Fe2Ni4Pt3 in C2/m
functional: PET-OMat-S (machine-learned potential)
average volume per atom: 13 Å3/atom

CaGePt2Si in P4/nmm
functional: r²SCAN
average volume per atom: 18 Å3/atom

MgCdZn2O4 in I-4m2
functional: MACE-MPA-0 (machine-learned potential)
average volume per atom: 11 Å3/atom

FMg2N in Fd-3m
functional: PBEsol
average volume per atom: 11 Å3/atom
experimental value: FMg2N (I41/amd): volume = 11.00 Å³/atom (diffraction)

Pt3AuZn4 in P4/mmm
functional: SevenNet-l3i5 (machine-learned potential)
average volume per atom: 15 Å3/atom

Ta5W3 in P4/mmm
functional: r2SCAN+SOC
average volume per atom: 17 Å3/atom

IrRhTi4 in P4/mmm
functional: r²SCAN
average volume per atom: 15 Å3/atom

Zr4Co4AlGa in C2/m
functional: PET-OMat-S (machine-learned potential)
average volume per atom: 16 Å3/atom